Calculations on chalcopyrite cadmium germanium arsenide (space group I-42d) with r2SCAN+rVV10 yield a B0 of 64 GPa. Measurements on it find a bulk modulus of 69.9 GPa (from the measured elastic constants of Hailing et al. 1982).

With DFT-r2SCAN, we obtain for BiOF (bismuth oxide fluoride) (space group P63mc) a mean atomic volume of 14.1 Å³/atom. In experiments on BiOF (P4/nmm), the volume is 14.66 Å³/atom (diffraction).

Calculations on Hg2GeF6 (space group P-1) with r2SCAN+rVV10 yield a mean atomic volume of 15.1 Å³/atom.

Calculations on BaBe2Se3 (space group Cmcm) with DFT-r2SCAN yield an enthalpy of formation of -1.38 eV atom⁻¹.